DFT results

With r2SCAN+U, we obtain for Cu2ZnMn3O8 in P4332 a density of 5.60 g/cm³ and an energy above competing phases of 21 meV/atom.
With r2SCAN, we obtain for YZrNi2P2 in P-3m1 an energy of formation of -1.29 eV per atom.
With phonons at Γ and the response to a field (r2SCAN+rVV10), we obtain for chalcopyrite zinc tin diarsenide a static permittivity, as AMSET was given it of 15.7 and a polar phonon's effective energy of 30 meV.
With r2SCAN+rVV10, we obtain for Ta5W3 in P4/mmm an energy of formation of -0.09 eV per atom.
With r2SCAN, we obtain for C15 HfW2 in Fd-3m a ratio of the second-greatest to the greatest of the three principal plasma energies of 1, a share of sunlight that a flat surface absorbs of 42 %, a transmittance of daylight through a film 200 nm thick of 0.00 %, a plasmonic quality −ε1/ε2 at 555 nm of 0.00, a reflectance at 555 nm of 58 % and a contrast of the reflectance between polarisations at 555 nm of 0 points.
Calculations on Sr2CaGe2N2 in P21/m with phonons alone in r2SCAN, at 300 K yield a mean free path of electrons at 300 K in r2SCAN of 15.9 nm.
With r2SCAN, we obtain for GaAl2P3 in Cc a calculated band gap of 1.91 eV.
Calculations on BaSrLuBiO6(311) in F-43m with r2SCAN yield a surface energy of 1.09 J/m².
With HSE06, we obtain for Lu3Au3Sb4 in I-43d a calculated least direct gap of 1.17 eV, a density of 11.33 g/cm³ and an energy above competing phases of -58 meV/atom.
With Boltzmann equation in r2SCAN, we obtain for YTa3O9 in P21/m a share of the lattice thermal conductivity that is tunnelling between modes at 300 K by the Boltzmann equation in r2SCAN of 10.06 %, a ratio of the best direction's lattice thermal conductivity to the worst's at 300 K by the Boltzmann equation in r2SCAN of 1.86, a lattice thermal conductivity in its worst direction at 300 K by the Boltzmann equation in r2SCAN of 4.40 W/(m K), a mean width of the phonons, as a share of their frequency, in r2SCAN at 300 K of 2.2 % and a mean lattice thermal conductivity in r2SCAN at 300 K of 5.87 W/(m K).
Calculations on Pd3Pb2P in P4132 (spin-orbit: if heavy) with the bands' velocities (r2SCAN, with PBEsol's spin-orbit correction) yield a plasma energy in r2SCAN, with any correction for spin-orbit coupling of 2.19 eV.
Calculations on KLiTiF6 in P312 with at 0 K, r2SCAN yield a largest clamped Pockels coefficient r of 1.81 pm/V, a largest clamped n³r over the permittivity along the field of 0.85 pm/V and a clamped n³r in the best direction of 5.4 pm/V.
Calculations on NaLiGeF6 in P312 with r2SCAN+rVV10 yield a shear modulus of 24 GPa and a Young's modulus of 61 GPa.
Calculations on BaCd(321) in Pm-3m with r2SCAN+rVV10 (remark: perhaps lowered by a distortion) yield a surface energy of 0.59 J/m².
Calculations on Y6WO12 in R-3 with HSE06 yield a lattice thermal conductivity along a at 300 K by the Boltzmann equation in HSE06 of 3.69 W/(m K), a lattice thermal conductivity along b at 300 K by the Boltzmann equation in HSE06 of 3.69 W/(m K), a lattice thermal conductivity along c at 300 K by the Boltzmann equation in HSE06 of 4.85 W/(m K), a free path beyond which half of the heat is carried at 300 K by the Boltzmann equation in HSE06 of 36.0 nm, a mean lattice thermal conductivity with one isotope of each element at 300 K by the Boltzmann equation in HSE06 of 4.08 W/(m K) and a share of the heat-carrying phonons' scattering that is by four-phonon collisions at 300 K by the Boltzmann equation in HSE06 of 11.8 %.
Calculations on BaCuSb in P63/mmc with r2SCAN yield a shear modulus of 33 GPa and a Young's modulus of 80 GPa.
With r2SCAN, we obtain for ZrNb3N4 in Pm-3m a bulk modulus of 307 GPa.
With r2SCAN with the gap of HSE06, with independent particles, we obtain for monoclinic magnesium wolframate a highest principal long-wave refractive index of 2.13 and an energy of the single oscillator that stands for its dispersion of 8.6 eV.
Calculations on Cu2HgSiS4 in Pmn21 with r2SCAN's bands fitted to HSE06's (with spin-orbit coupling) yield a band gap of the bands used, in HSE06 with spin-orbit coupling of 1.64 eV.
With r2SCAN+rVV10, we obtain for 4H-NbSe2 in P-6m2 a ratio of the second-greatest to the greatest of the three principal plasma energies of 1, a share of sunlight that a flat surface absorbs of 66 %, a transmittance of daylight through a film 10 nm thick of 46 %, a plasmonic quality −ε1/ε2 at 633 nm of 0.00, a reflectance at 633 nm of 32 % and a contrast of the reflectance between polarisations at 633 nm of 11 points.
With r2SCAN+U, we obtain for CuInVO5 in P21/c a bulk modulus of 100 GPa.
Calculations on PbAl2Te4 in P4/nbm with r2SCAN's bands fitted to HSE06's (with spin-orbit coupling) yield a band gap of the bands used, in HSE06 with spin-orbit coupling of 1.19 eV.
Calculations on RuSi2 in Cmce with an optimally tuned hybrid (PBE-based, with a spin-orbit correction) yield a calculated excess of the least direct gap over the band gap, by the optimally tuned hybrid of 0.02 eV.
With r2SCAN, from the Fermi surface, we obtain for Y4RuCd in F-43m a mean plasma frequency of 0.98 eV.
With r2SCAN+rVV10, we obtain for Th3IrTe2 in P4/mmm (remark: the magnetic order is undecided) a largest atomic moment of 0.22 μB, a magnetisation of 0.08 T, a size of the spin polarisation at Fermi level of 19 % and a lead of parallel spins over the best other order of 3 meV per magnetic atom.
Calculations on lithium cadmium borate in P-1 with r2SCAN yield a volume of 10.9 Å³ per atom. In the lab, it shows a volume of 10.99 Å³/atom (diffraction).
Calculations on BaSr2O3 in P-3m1 with AMSET (on r2SCAN's bands) yield a mobility of electrons in the photodiode of 30.2 cm²/(V s) and a mobility of holes in the photodiode of 4.4 cm²/(V s).
Calculations on Ta5Ge2As in I4/mcm with r2SCAN+rVV10, from the Fermi surface yield a mean plasma frequency of 4.81 eV.
With HSE06, we obtain for magnesium ditantalate in P42/mnm a lattice thermal conductivity in its best direction at 300 K by the Boltzmann equation in HSE06 of 6.86 W/(m K).
With strained cells' stresses (r2SCAN+rVV10), we obtain for stannite CuZn2GaSe4 a longitudinal modulus, as AMSET was given it of 112 GPa.
Calculations on RbInTe2 in I4/mcm with G0W0@r2SCAN yield a complexity factor of the holes by G0W0 of 0.8, a hole mass by G0W0, in the lightest direction of 0.76 mₑ, a hole mass by G0W0, in the heaviest direction of 1.14 mₑ, an assured complexity factor of the holes by G0W0 of 0.8 and an assured density-of-states mass of the holes by G0W0 of 0.73 mₑ.
Calculations on MgHgCd2S4 in I-42m with r2SCAN yield an electronic permittivity by r2SCAN of 5.49.